SnZnSe2, two-dimensional crystal, on the lattice of SnZnS2 by DFT (PBEsol) (remark: doubtful) → E_vac − E_CBM 3.90 eV
NaLiCu2O4 (space group P-1, #2) by DFT (PBE) → atomic volume 11.0 Å^3/atom
titanium orthosilicate (space group P-421m, #113), on the lattice of GeSiO4 by MACE-MPA-0 (machine-learned potential) → Voigt–Reuss–Hill shear modulus 160.3 GPa, isotropic Young's modulus in the Voigt–Reuss–Hill (VRH) scheme 408.5 GPa, elastic stiffness constant C11 389.9 GPa, elastic stiffness constant C12 237.0 GPa, elastic stiffness constant C13 212.3 GPa, elastic stiffness constant C33 671.4 GPa
TaVO5 (space group Pmn21, #31), -3% biaxial strain in the (100) plane by PET-OMat-S (machine-learned potential) → strain energy per atom 21.02 meV/atom, mean in-plane stress (negative in compression) -9.094 GPa
Fe5Co3PtNi (space group Amm2, #38), -2% biaxial strain in the (001) plane by DFT (PBEsol) → lattice constant a 3.481 Å, lattice parameter b 3.551 Å, c-axis lattice parameter 18.13 Å, theoretical density 10.52 g/cc, avg. NN distance r_NN 2.470 Å, shortest Fe–X distance (X in the first shell) 2.452 Å
GaYN2 (space group P3m1, #156) by DFT (PBE) → conduction-band effective mass 0.13 m₀
TaMo2ReS8 (space group Pmm2, #25), -1% biaxial strain in the (010) plane by r2SCAN+rVV10 (remark: doubtful: the result may have an error that comes from the set-up or the analysis) → calculated minimum direct band gap 0.896 eV
Cd4Hg4Te7Se (space group P3m1, #156) by DFT (PBEsol) → atomic volume 33.7 Å^3/atom
rhombohedral elemental antimony (space group R-3m, #166), +2.4% biaxial strain in the (0001) plane by DFT (PBEsol) → strain energy per atom 10.21 meV/atom, mean in-plane stress (negative in compression) 2.270 GPa
SrPbCrNbO6 (space group F-43m, #216), -2.25% biaxial strain in the (001) plane, other dimensions held by PET-OMat-S (machine-learned potential) → strain energy per atom 16.95 meV/atom, mean in-plane stress (negative in compression) -9.955 GPa
CuInSb (space group I4mm, #107) by rev-vdW-DF2 → theoretical density 7.623 g/cc, avg. NN distance r_NN 2.860 Å, lattice constant a 3.207 Å, c-axis lattice parameter 12.72 Å, mean bond length between the Sb site and its 13 nearest neighbours 3.243 Å
W2S3Se, sheet by PBE0@PBE → calculated band gap E_g 3.09 eV
Hf3TiC4 (space group Cmmm, #65) by DFT (PBEsol) → atomic volume 11.7 Å^3/atom
Sr2HfMnO6 (space group P4/mmm, #123) by WC (remark: not the ground state; doubtful) → electronic density of states near the Fermi level (within about 0.2 eV) 0.161 states/eV per atom, spin polarisation in the vicinity of the Fermi level 85.08 %
Sc4Mn7Al (space group P-3m1, #164), -3% uniaxial strain along [11-20] by r2SCAN meta-GGA → average lateral strain 1.108 %
K2LiLuCl6 (space group R-3m) by MACE-MPA-0 (machine-learned potential) (remark: without LO-TO splitting) → highest-frequency Γ mode without LO–TO splitting 343 1/cm
zirconium disulphide, two-dimensional crystal, +1.5% uniaxial strain along a shortest lattice vector, other dimensions held by PBE0@PBE → ionization energy 7.37 eV
LiCo6P4 (space group P-6m2, #187) by SevenNet-0 (machine-learned potential) → formation enthalpy -0.66 eV/atom
Pb2HfSnO6 (space group P4/m), -0.75% biaxial strain in the (001) plane by DFT (PBEsol) → strain energy per atom 1.509 meV/atom, mean in-plane stress (negative in compression) -2.230 GPa
Cr (space group Im-3m) by r2SCAN meta-GGA (remark: doubtful) → B_0 285 GPa; vs experiment: bulk modulus = 160 GPa (bcc)
MnFe2Ni3 (space group P2/m), -1.5% biaxial strain in the (001) plane by MEAM (force field) → strain energy per atom 5.340 meV/atom, mean in-plane stress (negative in compression) -5.104 GPa
La2RuAlO6 (space group R-3, #148) by DFT (PBE) → electronic density of states near the Fermi level (within about 0.2 eV) 0.472 states/eV per atom, spin polarisation in the vicinity of the Fermi level -92.46 %, maximum site-projected spin moment 0.719 Bohr magnetons
HfPd5 (space group F-43m, #216) by DFT (PBE) → electronic density of states near the Fermi level (within about 0.2 eV) 0.711 states/eV per atom
strontium nitride chloride (space group R-3m, #166), +2% biaxial strain in the (0001) plane by CHGNet 0.3.0+D3(BJ) (machine-learned potential) → atomic volume 23.1 Å^3/atom; vs experiment: unstrained Sr2NCl (R-3m): volume = 22.81 Å³/atom (diffraction)